r2SCAN+SOC run on alpha-CsSnI3 (Pm-3m), -1.6% uniaxial strain along [001] (remark: doubtful: the gap is so narrow that the bands may be crossed or inverted) finished: calculated E_g^dir = 0.052 eV
MACE-MPA-0 (machine-learned potential) run on La2PbSnO6 (R-3), -1.2% uniaxial strain along [11-20] finished: energy difference ΔE with respect to the unstrained lattice = 0.824 meV atom⁻¹, uniaxial stress (tension positive) = -1.307 GPa
PBEsol run on oldhamite (CaS) finished: volume = 22.6 Å3/atom; vs expt.: volume 23.03 Å³/atom (diffraction)
PBE run on NaAuF4 (I4/mcm) (remark: doubtful) finished: effective mass of electrons = 2.51 m₀
PBE+D3(BJ) run on ordered SnS0.6Se1.4 (Cm), +2.4% biaxial strain in the (010) plane finished: volume = 25.7 Å3/atom
PBEsol run on TaGeSi (I4mm) finished: volume = 15.1 Å3/atom
EAM (force field) run on cubic Laves phase Au2Pb, -1.6% biaxial strain in the (001) plane finished: energy difference ΔE with respect to the unstrained lattice = 3.235 meV atom⁻¹, mean in-plane normal stress in the tension-positive convention = -1.563 GPa
r2SCAN run on InGaAlP3 (P3m1), -2% biaxial strain in the (0001) plane finished: volume = 21.5 Å3/atom
r2SCAN run on Rb4MgFe3F12 (C222) finished: net magnetic moment μ = 0.60 μB per atom
LDA run on KAlTe2 (P3m1), on the lattice of AgAlTe2 (remark: doubtful) finished: electronic density of states near the Fermi level (within about 0.2 eV) = 0.178 states/eV per atom
PBE run on ordered Cd0.5Zn0.5O (P3m1), +1% biaxial strain in the (0001) plane (remark: without LO-TO splitting) finished: maximum zone-center phonon frequency (no LO-TO splitting) = 500 cm-1
PBE run on CsBrF (I4/mmm) (remark: doubtful) finished: m_h* (harmonic average over directions) = 2.932 m₀